With PBE, we obtain for beta-Li3PO4 in Pmn21 a calculated band gap of 5.91 eV. As measured, Li3PO4 (γ, Pnma) has a band gap of 8.0 eV (single crystal). Calculations on orthorhombic KSrTiOsO6 in Fddd with HSE06 yield a calculated band gap of 1.79 eV. With DD-r²SCANH with spin-orbit coupling, we obtain for tetragonal TlBiF4 in P4/mmm a calculated band gap of 5.39 eV. Calculations on tetragonal Li2ZnGe2Si2 in I-4 with HSE06 yield a calculated band gap of 0.44 eV. With PBE, we obtain for La2ScAlO6 in Fm-3m a calculated band gap of 3.21 eV. Calculations on TbPdAu6 in Fm-3m with r2SCAN (remark: 4f levels left out) yield a calculated band gap of 0.00 eV. Calculations on PF5 in P63/mmc with HSE06 yield a calculated band gap of 10.08 eV. Calculations on triclinic PtTe2Br6 in P-1 with HSE06 yield a calculated band gap of 2.11 eV. Calculations on orthorhombic Bi2O2(TeO3) in Cmc21 with HSE06 yield a calculated band gap of 3.52 eV. When Bi2O2(TeO3) (Aem2) is measured, the band gap is 3.21 eV. With r2SCAN, we obtain for orthorhombic Li2AuSCl in Pnma a calculated band gap of 2.90 eV. With HSE06, we obtain for orthorhombic CsZrF5 in Imma a calculated band gap of 8.81 eV. Calculations on tetragonal MnI2 in I-42d with r²SCAN+U+rVV10 yield a calculated band gap of 3.52 eV. Measurements on MnI2 (P-3m1) find a band gap of 4.4 eV (film, 1 layer, scanning tunnelling microscopy and spectroscopy). With HSE06, we obtain for monoclinic Sm2O3 (remark: 4f levels left out) a calculated band gap of 5.26 eV. Measurements on Sm2O3 (B-form, C2/m) find an optical gap of 5.04 eV (film, 298 K, UV absorption edge). With HSE06, we obtain for hexagonal TlLaTe2 in P63/mmc a calculated band gap of 1.67 eV. Calculations on orthorhombic Eu2InN in Cmcm with r2SCAN yield a calculated band gap of 0.00 eV. Calculations on hexagonal SrAgP in P63/mmc with HSE06 yield a calculated band gap of 0.44 eV.